Computed values

Crystal & Symmetry & Method & V/N [Å3/atom] & lab value \\
\hline
orthorhombic W$_{3}$GeSi$_{5}$ & No. 44 & PBE & 14.0 & - \\
brucite H$_{2}$MgO$_{2}$ & - & SevenNet-0+D3(BJ) (machine-learned potential) & 8.1 & volume = 8.20 Å³/atom (diffraction) \\
orthorhombic ordered Sn$_{0.5}$Si$_{0.5}$O$_{2}$ & No. 65 & LDA & 9.6 & - \\
trigonal Na$_{3}$Ta$_{2}$NbO$_{9}$ & No. 164 & MACE-MPA-0 (machine-learned potential) & 12.7 & - \\
cubic Cu$_{3}$Pt & No. 221 & PBE & 13.0 & - \\
cubic perovskite BaSnO$_{3}$ & - & PET-OMat-S (machine-learned potential) & 14.7 & volume = 13.87 Å³/atom (diffraction) \\
orthorhombic Y$_{3}$TaO$_{7}$ & No. 63 & r2SCAN & 13.1 & Y3TaO7 (C2221): volume = 13.17 Å³/atom (diffraction) \\
trigonal Al$_{2}$GaP$_{2}$As & No. 156 & PET-OMat-S+D3(BJ) (machine-learned potential) & 21.0 & - \\
Pb3SSeTe & I4mm & PBEsol & 29.4 & - \\
tetragonal RuPd & No. 123 & PBE & 14.4 & - \\
cubic Y$_{3}$InP$_{4}$ & No. 221 & r2SCAN & 22.7 & - \\
CaZnCu4 & P-6m2 & PBEsol & 15.0 & - \\
orthorhombic GaAl$_{2}$N$_{3}$ & No. 36 & PBEsol & 10.8 & - \\
triclinic Te$_{7}$Se$_{2}$ & No. 1 & PBE & 33.4 & - \\
cubic ordered Si$_{0.625}$Ge$_{0.375}$ & No. 215 & PBEsol & 20.9 & - \\
monoclinic ordered Mg$_{2.5}$Zn$_{2.5}$Au & No. 6 & PET-OMAD-S (machine-learned potential) & 17.7 & - \\
cotunnite-type BaH$_{2}$ & - & PBEsol & 17.8 & volume = 18.54 Å³/atom (diffraction) \\
orthorhombic TaSi$_{2}$ & No. 70 & PBEsol & 14.4 & TaSi2 (P6422): volume = 14.47 Å³/atom (diffraction) \\
sphalerite-type CdTe & - & PET-OMat-S (machine-learned potential) & 36.4 & volume = 34.01 Å³/atom (diffraction) \\
monoclinic In$_{3}$Sb$_{3}$SeTe$_{4}$S$_{4}$ & No. 8 & MACE-MPA-0+D3(BJ) (machine-learned potential) & 27.1 & - \\
Al3GaN4 & P-43m & PBE & 10.9 & - \\
rhombohedral Ga$_{3}$P$_{3}$H$_{2}$ & No. 160 & PBE+D3(BJ) & 17.2 & - \\
rutile SnO2 & P42/mnm & PBEsol & 12.2 & volume = 11.91 Å³/atom (diffraction) \\
TaAg3 & I4/mmm & PBE & 17.5 & - \\
tetragonal Cs$_{2}$NaAgF$_{6}$ & No. 139 & PBE & 19.0 & - \\
cubic Ba$_{2}$TiSnO$_{6}$ & No. 225 & PBEsol & 13.3 & - \\
orthorhombic Hf$_{2}$ZrW$_{2}$N$_{5}$ & No. 44 & PBEsol & 10.8 & - \\
cubic ordered GaSb$_{0.75}$As$_{0.25}$ & No. 215 & PET-OMat-S (machine-learned potential) & 28.4 & - \\
rhombohedral YZnPO & No. 166 & PBEsol & 16.0 & - \\
orthorhombic BaTe$_{2}$O$_{6}$ & No. 63 & PBEsol & 14.6 & - \\
cubic Si$_{5}$C$_{3}$ & No. 215 & WC & 12.7 & - \\
4H-SiC & - & PBEsol & 10.3 & SiC (24-layer polytype, R3m): volume = 10.37 Å³/atom (diffraction) \\